MgIrP (space group Pnma), Zn substituting for Mg, 1 in 8; r²SCAN; unit cell dimension a 6.378 Å; b-axis lattice constant 3.854 Å; c-axis lattice parameter 7.214 Å; mean dopant–neighbour distance over the 13 closest atoms 2.883 Å; relative change in volume per atom -0.190 %
BaTiO3 (space group Amm2), Ir substituting for Ti, 25% Ir; PBEsol; unit cell dimension a 3.970 Å; b-axis lattice constant 5.616 Å; c-axis lattice parameter 5.616 Å; mean dopant–neighbour distance over the 6 closest atoms 2.001 Å; relative change in volume per atom -1.286 %
Mn3CoSi (space group P213); PBEsol; unit cell dimension a 5.970 Å; ρ_calc 7.860 g/cm3; mean distance to the closest neighbouring atom 2.348 Å; shortest interatomic contact 2.245 Å; vs experimental value: a = 6.26 Å
Cd₃ZnSSe₃ (space group Amm2, orthorhombic), Sb on the Zn site, 1 in 4; r²SCAN; unit cell dimension a 4.346 Å; b-axis lattice constant 8.514 Å; c-axis lattice parameter 11.74 Å; mean dopant–neighbour distance over the 4 closest atoms 2.797 Å; relative change in volume per atom 2.940 %
HfTa₅C₆ (space group P4/mmm, tetragonal); r²SCAN; unit cell dimension a 3.176 Å; c-axis lattice parameter 13.44 Å
GST124 (space group R3m, rhombohedral); r²SCAN+rVV10; unit cell dimension a 4.223 Å; c-axis lattice parameter 42.88 Å
Y3ZrO (space group R-3m), W substituting for Zr, 1 in 7; r²SCAN; unit cell dimension a 6.817 Å; c-axis lattice parameter 8.347 Å; mean dopant–neighbour distance over the 12 closest atoms 3.339 Å; relative change in volume per atom -1.429 %
Hf₆PdCu (space group C2/m, monoclinic), Ag on the Cu site, 1 in 4; r²SCAN; unit cell dimension a 6.330 Å; b-axis lattice constant 6.328 Å; c-axis lattice parameter 8.558 Å; mean dopant–neighbour distance over the 12 closest atoms 2.999 Å; relative change in volume per atom 0.818 %
ordered Sn₁.₅Si₁.₅N₄ (space group P6̄, hexagonal); r²SCAN; unit cell dimension a 8.216 Å; c-axis lattice parameter 3.145 Å
YTl₂InBr₆ (space group R3, rhombohedral), Cd on the In site, 1 in 4; r²SCAN; unit cell dimension a 8.130 Å; c-axis lattice parameter 19.84 Å; mean dopant–neighbour distance over the 6 closest atoms 3.140 Å; relative change in volume per atom -1.840 %
Ir₇Ni (space group Fm3̄m, cubic), Zn on the Ni site, 1 in 4; PBEsol; unit cell dimension a 7.613 Å; mean dopant–neighbour distance over the 12 closest atoms 2.717 Å; relative change in volume per atom 0.449 %
Cu3PSSe3 (space group Cm), Bi substituting for Se (site 1 of 2), 1 in 12; r²SCAN; unit cell dimension a 7.716 Å; b-axis lattice constant 7.679 Å; c-axis lattice parameter 6.583 Å; mean dopant–neighbour distance over the 4 closest atoms 2.629 Å; relative change in volume per atom 1.948 %
Ba2AgO6I (space group R-3), Br substituting for I, 1 in 4; r²SCAN; unit cell dimension a 5.981 Å; c-axis lattice parameter 14.47 Å; relative change in volume per atom -1.888 %
LiLa₂FeO₆ (space group R3̄, rhombohedral), Ba on the La site, 1 in 8; r²SCAN (remark: not the ground state); unit cell dimension a 5.458 Å; c-axis lattice parameter 13.17 Å; mean dopant–neighbour distance over the 9 closest atoms 2.749 Å; relative change in volume per atom 1.011 %
ordered Ta₀.₆₂₅Nb₀.₃₇₅C (space group P4/mmm, tetragonal); r²SCAN; unit cell dimension a 6.330 Å; c-axis lattice parameter 4.456 Å
NaMn₃O₆ (space group C2/m, monoclinic), F on the O site (site 1 of 2), 1 in 18; r²SCAN (remark: doubtful: the cells may differ in a second way, such as a distortion that only some of them made, so their differences needn't come from the stated change); unit cell dimension a 4.987 Å; b-axis lattice constant 8.638 Å; c-axis lattice parameter 5.943 Å; mean dopant–neighbour distance over the 3 closest atoms 2.194 Å; relative change in volume per atom 4.072 %
scandium(III) selenide (space group P3̄1c, trigonal); r²SCAN; unit cell dimension a 6.688 Å; c-axis lattice parameter 12.73 Å
ThBrCl (space group P2₁/m, monoclinic); r²SCAN+D3(BJ); unit cell dimension a 6.273 Å; b-axis lattice constant 3.643 Å; c-axis lattice parameter 7.354 Å; ρ_calc 6.866 g/cm3; mean distance to the closest neighbouring atom 2.933 Å; β (conventional cell) 91.04 degrees
Ta₇Mo (space group Pmmm, orthorhombic), Nb on the Ta site (site 4 of 5), 1 in 28; r²SCAN; unit cell dimension a 3.285 Å; b-axis lattice constant 4.647 Å; c-axis lattice parameter 9.283 Å; mean dopant–neighbour distance over the 14 closest atoms 3.036 Å; relative change in volume per atom -0.011 %
NiAl₇ (space group Fm3̄m, cubic); r²SCAN; unit cell dimension a 7.799 Å
U₂SiGeO₇N (space group P1, triclinic), far pair; PBEsol; unit cell dimension a 6.476 Å; b-axis lattice constant 6.520 Å; c-axis lattice parameter 7.082 Å; minimum N–N separation 3.909 Å
PdNiGe (space group P4/nmm), Bi substituting for Ni, 1 in 8; r²SCAN; unit cell dimension a 3.731 Å; c-axis lattice parameter 6.262 Å; mean dopant–neighbour distance over the 8 closest atoms 2.763 Å; relative change in volume per atom 7.663 %
Ti2S3 (space group P-31c); r²SCAN; unit cell dimension a 5.949 Å; c-axis lattice parameter 11.54 Å
VSn₃S₆Se₂ (space group P2/m, monoclinic), Ga on the Sn site (site 2 of 3), 1 in 6; r²SCAN+D3(BJ); unit cell dimension a 6.342 Å; b-axis lattice constant 3.554 Å; c-axis lattice parameter 11.85 Å; mean dopant–neighbour distance over the 6 closest atoms 2.550 Å; relative change in volume per atom -2.386 %